Calculated properties

1. Ba6BiB3S12 (space group P21/c): HSE06+D3 calculated smallest direct band-gap energy E_g,dir 3.41 eV
2. Zn₃In₂S₆ (space group No. 156): HSE06+D3 calculated smallest direct band-gap energy E_g,dir 1.04 eV; vs measured: band gap = 2.8 eV (optical absorption)
3. beta-Nb₃Br₈: PBE0 calculated smallest direct band-gap energy E_g,dir 2.00 eV; vs measured: optical gap = 0.37 eV (layer-dimerized low-temperature phase, single crystal, FTIR transmission spectroscopy)
4. LiNiPO₄ (space group No. 62): HSEsol calculated smallest direct band-gap energy E_g,dir 5.50 eV; vs measured: optical gap = 5.1 eV (powder, main absorption edge in diffuse reflectance)
5. cubic RbBH₄ (space group No. 216): GGA-PBEsol calculated smallest direct band-gap energy E_g,dir 5.95 eV
6. La2MgTiO6 (space group P21/c), on the r2SCAN structure: PBE0 calculated smallest direct band-gap energy E_g,dir 5.70 eV
7. α-Cr₂O₃, on the r2SCAN+U structure: CAM-B3LYP calculated smallest direct band-gap energy E_g,dir 8.00 eV; vs measured: Cr2O3 (corundum, R-3c): smallest direct gap = 3.2 eV (film, 300 K, UV-Vis-IR absorption)
8. rock-salt YbSe, on the r2SCAN+rVV10 structure: HISS calculated smallest direct band-gap energy E_g,dir 1.66 eV